Computed values

GaSc₂N₃ [No. 63], Cmcm order with 22% unlike pairs by vdW-DF3-opt1 => calculated VBM–CBM gap 0.87 eV
CO₂ [No. 136] by sX-LDA => calculated VBM–CBM gap 7.90 eV
Lu3NbO7 [Cmcm] by HSE06 => calculated VBM–CBM gap 4.24 eV [experimental value: Lu3NbO7 (alloy, Fm-3m): band gap 3.8 eV (absorption edge in optical transmission)]
LaP [Pm-3m] by N12 => calculated VBM–CBM gap 0.00 eV
PtCo₂CuAl₄ [No. 166], on the lattice of NiCo2CuAl4 by PBEsol => calculated VBM–CBM gap 0.00 eV
In4NAs3 [Pmm2], on the lattice of In4NP3 by TPSS => calculated VBM–CBM gap 0.00 eV
Hf₃Mo₄ [No. 139] by LAK => calculated VBM–CBM gap 0.00 eV
C₁₄H₁₀N₄O₄ [No. 2] by rVV10 => calculated VBM–CBM gap 2.50 eV
CsCl-type MgY by MS-B86bl => calculated VBM–CBM gap 0.00 eV
Co₅Ni [No. 65], -0.8% uniaxial strain along [100] by PBEsol => calculated VBM–CBM gap 0.00 eV
TiRh [P4/mmm], -1% biaxial strain in the (001) plane by GW (G0W0@PBEsol) => calculated VBM–CBM gap 0.00 eV [experimental value: unstrained TiRh (phase not stated): band gap 0 eV (a metal, no gap)]
Hf₂TiNi₄Ge₄ [No. 71], +1.6% uniaxial strain along [010] by LDA => calculated VBM–CBM gap 0.00 eV
Nb₇Co [No. 229] by HISS => calculated VBM–CBM gap 0.00 eV
KBa₂O₆I [No. 148], +0.8% uniaxial strain along [11-20] by r²SCAN (remark: doubtful: the cells may differ in a second way, such as a distortion that only some of them made, so their differences needn't come from the stated change) => calculated VBM–CBM gap 3.63 eV
In₄GaScSb₆ [No. 25] by HSE06 => calculated VBM–CBM gap 0.77 eV
Na2PdI6 [R-3] by PBEsol => calculated VBM–CBM gap 0.44 eV